DFT results

formula & symmetry & case & method & remark & result & expt. \\
\hline
Co2Cu & P-3m1 & - & DFT (PBE) & - & N(E) within ~0.2 eV of E_F 0.717 states/eV per atom; average Fermi velocity 3.869 10⁵ m/s; spin polarisation near the Fermi level -54.95 %; polycrystalline shear modulus in the Voigt-Reuss-Hill approximation 81.92 GPa; E_Hill 212.9 GPa; second-order elastic constant C11 328.6 GPa & - \\
MoSSe & - & isolated sheet & r2SCAN meta-GGA & - & calculated E_g^dir 1.791 eV & - \\
GaAl2P2As & Imm2 & - & DFT (PBE) & - & volume 21.7 Å³ per atom & - \\
WMoSe4 & P-6m2 & (0001) biaxial strain, ε = +1.5% & DFT-LDA & - & calculated E_g^dir 1.192 eV & unstrained WMoSe4 (alloy, P63/mmc): smallest direct gap = 1.56 eV (optical absorption at room temperature) \\
La3Sn & Pm-3m & - & DFT (PBE) & without LO-TO splitting & highest phonon wavenumber at q = 0 (without LO–TO splitting) 103 cm^-1 & - \\
Sc2In2GaN5 & R3m & - & DFT-LDA & - & electron effective mass m* 0.46 m_e & - \\
PbSn3O8 & Cmmm & - & DFT (PBE) & - & ρ_calc 7.306 g/cm^3; mean NN distance 2.098 Å; cell length a 6.899 Å; b-axis length 6.924 Å; unit-cell parameter c 6.579 Å; mean distance d_avg of the 6 nearest atoms from the Sn site 2.097 Å & - \\
W3Mo & P2/m & - & r2SCAN meta-GGA & doubtful: it includes the strain energy of another functional's geometry & E_f 0.01 eV per atom & - \\
Ti2HfCN2 & Immm & external pressure of 8 GPa & DFT (PBE) & - & volume 10.3 Å³ per atom & - \\
HgZn4Se4Te & Imm2 & (001) biaxial strain, ε = -2.4% & r2SCAN meta-GGA & - & directionally averaged hole effective mass (harmonic mean) 0.209 m_e & - \\
NbBi & I41md & (001) biaxial strain, ε = +1.6% & PET-MAD-S 1.6 (machine-learned potential) & - & frequency of the lowest Γ-point optical mode (negative values denote imaginary frequencies) 92.83 cm^-1 & - \\
Ba2NbTiO6 & P4/mmm & (110) biaxial strain, ε = -1% & DFT-LDA & - & volume 12.7 Å³ per atom & - \\
In4Se3S & P3m1 & - & PBE+D3 & doubtful: it includes the strain energy of another functional's geometry & E_f -0.55 eV per atom & - \\
YTaP2Cl2 & P-6m2 & - & rev-vdW-DF2 & doubtful & N(E) within ~0.2 eV of E_F 0.696 states/eV per atom & - \\
SrV2B2O7 & R32 & - & PBE+U & - & largest local spin magnetic moment μ_spin 1.870 Bohr magnetons & - \\
Zn4HfSiO8 & I-4 & - & DFT (PBEsol) & doubtful & directionally averaged hole effective mass (harmonic mean) 3.402 m_e & - \\
ScB7N8 & Imm2 & - & vdW-DF & doubtful: it includes the strain energy of another functional's geometry & E_f -0.93 eV per atom & - \\
K6ZnS4 & P63mc & - & r2SCAN meta-GGA & doubtful & directionally averaged hole effective mass (harmonic mean) 1.609 m_e & - \\
AlB3N4 & P-6m2 & external pressure of 2 GPa & r2SCAN+D3(BJ) & - & volume 10.1 Å³ per atom & - \\
ZrHfSe4 & P-4m2 & - & PET-OMat-S (machine-learned potential) & - & volume 24.4 Å³ per atom & - \\
CoPtSi2 & Pm & - & PET-OMat-S (machine-learned potential) & - & polycrystalline shear modulus in the Voigt-Reuss-Hill approximation 83.39 GPa; E_Hill 217.2 GPa; ν (Hill average) 0.302; longitudinal wave speed c_L in a polycrystal 5.556 km s⁻¹; v_t (polycrystal) 2.959 km s⁻¹; θ_D from elastic constants 413.1 K & - \\
Ti4MoN5 & R-3m & - & PET-OMAD-S (machine-learned potential) & - & frequency of the lowest Γ-point optical mode (negative values denote imaginary frequencies) 115.1 cm^-1 & - \\
BAs & Fm-3m & - & PET-MAD-S 1.6 (machine-learned potential) & - & E_f 0.93 eV per atom & - \\
Al6PAs2Sb3 & P3m1 & +1.5% biaxial strain in the (0001) plane & PBE0 & - & calculated E_g^dir 1.712 eV & - \\
Na3Cr3GeO8 & P2/m & +2% uniaxial strain along [010] & PW91 & - & largest local spin magnetic moment μ_spin 2.670 Bohr magnetons & - \\
WMoO6 & Fm-3m & - & r2SCAN meta-GGA & - & calculated energy band gap 0.50 eV & - \\
In2CuSn & P-3m1 & - & DFT-LDA & - & N(E) within ~0.2 eV of E_F 0.431 states/eV per atom & - \\
Na2AgBi3S6 & C2/m & +1% biaxial strain in the (001) plane, other dimensions held & r2SCAN meta-GGA & - & electron effective mass m* 0.26 m_e & - \\
IrCuAl4 & P4/mmm & - & MACE-MPA-0 (machine-learned potential) & - & frequency of the lowest Γ-point optical mode (negative values denote imaginary frequencies) 92.63 cm^-1 & - \\
InB3N4 & Imm2 & - & PET-OMat-S+D3(BJ) (machine-learned potential) & - & volume 11.6 Å³ per atom & - \\
TiSi3C4 & P3m1 & -3% [11-20] uniaxial strain & PET-OMAD-S (machine-learned potential) & - & strain energy 11.31 meV/atom; axial stress under uniaxial loading (tensile positive) -11.28 GPa & - \\
Zr2TiN3 & Immm & - & DFT (PBEsol) & - & N(E) within ~0.2 eV of E_F 0.391 states/eV per atom & - \\